DFT results

LC-ωPBE run on MgZn₂S₂Te (P3m1), neutral magnesium on the zinc site (next to 1 S and 3 Te), 54-site supercell finished: calculated widest gap near the Fermi level = 6.288 eV, calculated gap between filled and empty levels = 6.288 eV
WC run on PbZnSe₂ (P6₃mc) finished: calculated widest gap near the Fermi level = 0.508 eV, calculated gap between filled and empty levels = 0.508 eV
evGW@r²SCAN run on Zn₃AsCl₃ (Pm), neutral zinc vacancy (site 2 of 3), 28-site supercell finished: calculated widest gap near the Fermi level = 3.182 eV, calculated gap between filled and empty levels = 3.182 eV
DD-r²SCANH+SOC run on Ca₂SnS₄ (Ama2), neutral sulfur self-interstitial, 28-site supercell finished: calculated widest gap near the Fermi level = 3.823 eV, calculated gap between filled and empty levels = 3.823 eV; vs expt.: undoped Ca2SnS4 (orthorhombic): band gap = 2.32 eV
HSE12s run on Pb₄S₃Se (P1̄) finished: calculated widest gap near the Fermi level = 0.725 eV, calculated gap between filled and empty levels = 0.725 eV
DD-r²SCANH run on Cs2LiCrI6 (P-3m1), neutral I interstitial, 30-atom cell (remark: doubtful) finished: calculated widest gap near the Fermi level = 1.889 eV
MN12-SX run on BeZnSe2 (P-4m2), neutral Be interstitial, 32-atom cell finished: calculated widest gap near the Fermi level = 1.552 eV, calculated gap between filled and empty levels = 1.179 eV
DD-RSH-CAM run on Sr2HfPbO6 (P21/c) finished: calculated widest gap near the Fermi level = 5.115 eV, calculated gap between filled and empty levels = 5.115 eV
M08-SO run on beta-Mg₂SiO₄, substitutional antimony on the silicon site, 1 out of 4 (remark: doubtful) finished: calculated widest gap near the Fermi level = 4.213 eV; vs expt.: undoped Mg2SiO4 (forsterite, Pnma): band gap = 7.8 eV
r2SCAN run on Mg₂CdZnTe₄ (Pmm2), neutral tellurium vacancy (next to 2 Cd and 2 Mg), 32-site supercell finished: calculated widest gap near the Fermi level = 2.067 eV, calculated gap between filled and empty levels = 2.067 eV
PBEsol+U run on Ga₃Al₄N₇ (R3̄m), substitutional zinc on the aluminum site (site 2 of 2), doped with 25% zinc finished: calculated widest gap near the Fermi level = 2.006 eV, calculated gap between filled and empty levels = 0.000 eV
HSE06 run on K2HZnSbS4 (P-1) finished: calculated widest gap near the Fermi level = 3.757 eV, calculated gap between filled and empty levels = 3.757 eV
GW (G₀W₀@PBE) run on SrYAgSe₃ (Cmcm) finished: calculated widest gap near the Fermi level = 2.280 eV, calculated gap between filled and empty levels = 2.280 eV
CAM-B3LYP run on CsK₂YI₆ (R3), neutral cesium on the potassium site (site 2 of 2), 30-site supercell finished: calculated widest gap near the Fermi level = 7.568 eV, calculated gap between filled and empty levels = 7.568 eV
BEEF-vdW run on In3GaAl4N8 (P-4) finished: calculated widest gap near the Fermi level = 1.822 eV, calculated gap between filled and empty levels = 1.822 eV
revPBE0 run on Mg₈PSe₇ (Cm), two widely spaced dopants (remark: doubtful) finished: calculated widest gap near the Fermi level = 2.188 eV
HSE06 run on K₃Ta₂FeO₉ (P3̄m1), neutral potassium vacancy (site 1 of 2), 30-site supercell finished: calculated widest gap near the Fermi level = 0.954 eV, calculated gap between filled and empty levels = 0.000 eV, net spin moment of the cell = 7 μB, largest spin moment on one atom = 2.697 μB
HSE06 run on In₄AlPAs₄ (I4̄m2), substitutional silicon on the arsenic site (next to 2 Al and 2 In), 1 out of 12 finished: calculated widest gap near the Fermi level = 0.762 eV, calculated gap between filled and empty levels = 0.000 eV
mTASK run on CdHgZnS₃ (Pmm2), neutral cadmium on the zinc site (site 1 of 2), 24-site supercell finished: calculated widest gap near the Fermi level = 2.006 eV, calculated gap between filled and empty levels = 2.006 eV
HSE06@PBE run on Cd₂ZnS₂Se (P3m1), neutral selenium vacancy, 24-site supercell finished: calculated widest gap near the Fermi level = 1.901 eV, calculated gap between filled and empty levels = 1.901 eV
HSE06 run on Au₂ZnAt₄ (P4̄2m), substitutional cadmium on the zinc site, 1 out of 4 finished: calculated widest gap near the Fermi level = 1.091 eV, calculated gap between filled and empty levels = 1.091 eV
RS-DDH run on Ag₂HgI₄ (I4̄2m), substitutional zinc on the mercury site, 1 out of 8 finished: calculated widest gap near the Fermi level = 2.855 eV, calculated gap between filled and empty levels = 2.855 eV; vs expt.: Ag2HgI4 (I-4): band gap = 2.45 eV (nanostructure, diffuse reflectance)
HSE06 run on tetragonal SrHfO₃ (I4/mcm), substitutional vanadium on the strontium site, 1 out of 8 (remark: doubtful) finished: calculated widest gap near the Fermi level = 3.507 eV; vs expt.: undoped SrHfO3 (cubic perovskite, Pm-3m): band gap = 6.1 eV
HSE06+D3 run on Be2H4BNO3F2 (R3), Si substituting for B, 1 in 4 finished: calculated widest gap near the Fermi level = 3.289 eV, calculated gap between filled and empty levels = 3.289 eV, net spin moment of the cell = 1 μB, largest spin moment on one atom = 0.274 μB; vs expt.: undoped Be2H4BNO3F2 (R32): optical gap = 8.12 eV (UV absorption edge)